Simulation summary

Calculations on CuCo7 (P-6m2, No. 187) with SevenNet-l3i5 (machine-learned potential) yield an elastic constant C44 of 53.99 GPa, a Poisson's ratio (Hill average) of 0.341, a longitudinal speed of sound in a polycrystal of 5.324 km/s, a transverse speed of sound in a polycrystal of 2.613 km/s and an elastic Debye temperature of 392.1 K.
With DFT-PBEsol, we obtain for Ta2Pt (I4/mmm, No. 139) an elastic constant C44 of 84.30 GPa.
With PET-OMat-S+D3(BJ) (machine-learned potential), we obtain for Ca2PbCl6 (P-31m, No. 162) an elastic constant C44 of 5.59 GPa and a Poisson's ratio (Hill average) of 0.280.
With DFT-PBEsol, we obtain for CdTe (P6422, No. 181) an elastic constant C44 of 19.01 GPa, a Poisson's ratio (Hill average) of 0.337, a longitudinal speed of sound in a polycrystal of 3.267 km/s, a transverse speed of sound in a polycrystal of 1.618 km/s and an elastic Debye temperature of 173.3 K. Measurements on CdTe (F-43m) find a longitudinal speed of sound of 3.08 km/s. Measurements on CdTe (zinc blende, F-43m) find a Debye temperature of 163 K (from elastic constants). Measurements on CdTe (zincblende, F-43m) find a Poisson's ratio of 0.41 and a transverse speed of sound of 1.7 km/s (300 K).
Calculations on NaCrS2 (P-3m1, No. 164) (on the lattice of NaRhS2) with hybrid DFT (HSE06) yield an elastic constant C44 of 36.65 GPa, a largest spin moment on one atom of 3.005 μB, a Poisson's ratio (Hill average) of 0.239, a longitudinal speed of sound in a polycrystal of 6.303 km/s, a transverse speed of sound in a polycrystal of 3.692 km/s and an elastic Debye temperature of 467.7 K. In the lab, unstrained NaCrS2 (O3-type layered, rhombohedral, R-3m) shows an ordered moment of 3 μB (for Cr, quoted experimental value).
Calculations on WMo2Ni2 (I4mm, No. 107) with PET-OMat-S (machine-learned potential) yield an elastic constant C44 of 81.80 GPa, a Poisson's ratio (Hill average) of 0.332, a longitudinal speed of sound in a polycrystal of 5.477 km/s, a transverse speed of sound in a polycrystal of 2.746 km/s and an elastic Debye temperature of 381.9 K.
With SevenNet-0 (machine-learned potential), we obtain for ZrNb2Al4 (I4/mmm, No. 139) an elastic constant C44 of 12.06 GPa, a Poisson's ratio (Hill average) of 0.410, a longitudinal speed of sound in a polycrystal of 5.542 km/s, a transverse speed of sound in a polycrystal of 2.165 km/s and an elastic Debye temperature of 278.8 K.
With SevenNet-0 (machine-learned potential), we obtain for Au3Pd (I4/mmm, No. 139) (on the lattice of Au3Cu) an elastic constant C44 of 40.87 GPa, a Poisson's ratio (Hill average) of 0.423, a longitudinal speed of sound in a polycrystal of 3.624 km/s, a transverse speed of sound in a polycrystal of 1.326 km/s and an elastic Debye temperature of 175.4 K.
With MACE-MPA-0 (machine-learned potential), we obtain for Mg5CoNi2O8 (P4/mmm, No. 123) (remark: not the ground state) an elastic constant C44 of 99.92 GPa, a Poisson's ratio (Hill average) of 0.242, a longitudinal speed of sound in a polycrystal of 7.588 km/s, a transverse speed of sound in a polycrystal of 4.429 km/s and an elastic Debye temperature of 684.6 K.
With MACE-MPA-0 (machine-learned potential), we obtain for NbSi2O6 (P-31m, No. 162) an elastic constant C44 of 124.4 GPa, a Poisson's ratio (Hill average) of 0.289, a longitudinal speed of sound in a polycrystal of 9.292 km/s, a transverse speed of sound in a polycrystal of 5.061 km/s and an elastic Debye temperature of 791.2 K.
With PET-OMat-S (machine-learned potential), we obtain for CsRbCaFeH6 (P3m1, No. 156) an elastic constant C44 of 12.73 GPa, a Poisson's ratio (Hill average) of 0.195, a longitudinal speed of sound in a polycrystal of 3.532 km/s, a transverse speed of sound in a polycrystal of 2.174 km/s and an elastic Debye temperature of 266.5 K.
Calculations on KLiIrCl6 (P312) with MACE-MPA-0 (machine-learned potential) yield an elastic constant C44 of 5.67 GPa, a Poisson's ratio (Hill average) of 0.302, a longitudinal speed of sound in a polycrystal of 2.691 km/s, a transverse speed of sound in a polycrystal of 1.432 km/s and an elastic Debye temperature of 155.8 K.
Calculations on Fe3Pt4Si (I4/mmm, No. 139) with PET-OMat-S (machine-learned potential) yield an elastic constant C44 of 74.23 GPa, a Poisson's ratio (Hill average) of 0.333, a longitudinal speed of sound in a polycrystal of 4.202 km/s, a transverse speed of sound in a polycrystal of 2.104 km/s and an elastic Debye temperature of 292.0 K.
Calculations on Y2Ga2Se (R-3m, No. 166) with PET-MAD-S 1.6 (machine-learned potential) yield an elastic constant C44 of 52.29 GPa, a Poisson's ratio (Hill average) of 0.230, a longitudinal speed of sound in a polycrystal of 4.799 km/s, a transverse speed of sound in a polycrystal of 2.842 km/s and an elastic Debye temperature of 332.6 K.
With MACE-MPA-0 (machine-learned potential), we obtain for Zr3MnPd4 (P4/mmm, No. 123) an elastic constant C44 of 43.11 GPa, a Poisson's ratio (Hill average) of 0.331, a longitudinal speed of sound in a polycrystal of 4.170 km/s, a transverse speed of sound in a polycrystal of 2.096 km/s and an elastic Debye temperature of 269.0 K.
With MACE-MPA-0 (machine-learned potential), we obtain for SrZnO2 (R-3m, No. 166) an elastic constant C44 of 3.88 GPa and a Poisson's ratio (Hill average) of 0.392.
With PET-OMat-S (machine-learned potential), we obtain for SrY3Mg4 (P4/mmm, No. 123) an elastic constant C44 of 31.12 GPa, a Poisson's ratio (Hill average) of 0.282, a longitudinal speed of sound in a polycrystal of 4.258 km/s, a transverse speed of sound in a polycrystal of 2.348 km/s and an elastic Debye temperature of 252.7 K.
Calculations on TaVW2 (Fm-3m, No. 225) with DFT-PBEsol yield an elastic constant C44 of 57.64 GPa, a Poisson's ratio (Hill average) of 0.378, a longitudinal speed of sound in a polycrystal of 4.676 km/s, a transverse speed of sound in a polycrystal of 2.069 km/s and an elastic Debye temperature of 279.6 K.
Calculations on Pb2CdO3 (I4/mmm, No. 139) with vdW-DF-C09 yield an elastic constant C44 of -8.01 GPa.
With SevenNet-l3i5 (machine-learned potential), we obtain for NbTi2O6 (P312, No. 149) an elastic constant C44 of 50.82 GPa, a Poisson's ratio (Hill average) of 0.348, a longitudinal speed of sound in a polycrystal of 7.617 km/s, a transverse speed of sound in a polycrystal of 3.678 km/s and an elastic Debye temperature of 554.6 K.
With SevenNet-0 (machine-learned potential), we obtain for Ba2SrZr2SnO9 (P-3m1, No. 164) an elastic constant C44 of 88.26 GPa, a Poisson's ratio (Hill average) of 0.262, a longitudinal speed of sound in a polycrystal of 6.598 km/s, a transverse speed of sound in a polycrystal of 3.744 km/s and an elastic Debye temperature of 503.4 K.
Calculations on HgZn2S2Se (P3m1, No. 156) with DFT-PBEsol yield an elastic constant C44 of 20.49 GPa, a Poisson's ratio (Hill average) of 0.340, a longitudinal speed of sound in a polycrystal of 4.029 km/s, a transverse speed of sound in a polycrystal of 1.983 km/s and an elastic Debye temperature of 236.0 K.
With PET-OMAD-S (machine-learned potential), we obtain for In7AsSb6 (I-4m2, No. 119) an elastic constant C44 of 27.98 GPa, a Poisson's ratio (Hill average) of 0.299, a Vickers hardness (empirical estimate) of 3.114 GPa, a longitudinal speed of sound in a polycrystal of 3.565 km/s, a transverse speed of sound in a polycrystal of 1.907 km/s and an elastic Debye temperature of 196.4 K.
Calculations on K5PtCuO2 (P4/mmm, No. 123) (on the lattice of K5PtAuO2) with DFT-PBEsol yield an elastic constant C44 of 7.90 GPa, a Poisson's ratio (Hill average) of 0.276, a longitudinal speed of sound in a polycrystal of 3.566 km/s, a transverse speed of sound in a polycrystal of 1.983 km/s and an elastic Debye temperature of 216.5 K.
With EAM (force field), we obtain for PtCu6 (R-3, No. 148) (on the lattice of NiCu6) an elastic constant C44 of 48.14 GPa, a Poisson's ratio (Hill average) of 0.325, a longitudinal speed of sound in a polycrystal of 4.291 km/s, a transverse speed of sound in a polycrystal of 2.186 km/s and an elastic Debye temperature of 321.2 K.
With PET-OMAD-S+D3(BJ) (machine-learned potential), we obtain for Hf2Sn2S7Se (P3m1) an elastic constant C44 of 16.67 GPa and a Poisson's ratio (Hill average) of 0.237.
With SevenNet-l3i5 (machine-learned potential), we obtain for FePt6Hg (P4/mmm) an elastic constant C44 of 81.84 GPa, a Poisson's ratio (Hill average) of 0.371, a longitudinal speed of sound in a polycrystal of 4.144 km/s, a transverse speed of sound in a polycrystal of 1.877 km/s and an elastic Debye temperature of 251.4 K.
With MACE-MPA-0+D3(BJ) (machine-learned potential), we obtain for Ga2TeSe (P-6m2) an elastic constant C44 of 13.99 GPa and a Poisson's ratio (Hill average) of 0.242.
With MACE-MPA-0 (machine-learned potential), we obtain for YRh2GeP (I4mm, No. 107) an elastic constant C44 of 50.33 GPa, a Poisson's ratio (Hill average) of 0.316, a longitudinal speed of sound in a polycrystal of 5.249 km/s, a transverse speed of sound in a polycrystal of 2.722 km/s and an elastic Debye temperature of 355.2 K.
Calculations on CdHg4Te5 (I-4, No. 82) with vdW-DF2 yield an elastic constant C44 of 13.82 GPa, a Poisson's ratio (Hill average) of 0.343, a longitudinal speed of sound in a polycrystal of 2.480 km/s, a transverse speed of sound in a polycrystal of 1.213 km/s and an elastic Debye temperature of 117.9 K.
Calculations on CoPt12Pd3 (P4/mmm) with MACE-MPA-0 (machine-learned potential) yield an elastic constant C44 of 85.75 GPa, a Poisson's ratio (Hill average) of 0.372, a longitudinal speed of sound in a polycrystal of 4.178 km/s, a transverse speed of sound in a polycrystal of 1.884 km/s and an elastic Debye temperature of 254.6 K.
With SevenNet-0 (machine-learned potential), we obtain for Pt5Au3 (R-3m, No. 166) an elastic constant C44 of 21.26 GPa, a Poisson's ratio (Hill average) of 0.431, a longitudinal speed of sound in a polycrystal of 3.474 km/s, a transverse speed of sound in a polycrystal of 1.211 km/s and an elastic Debye temperature of 160.8 K.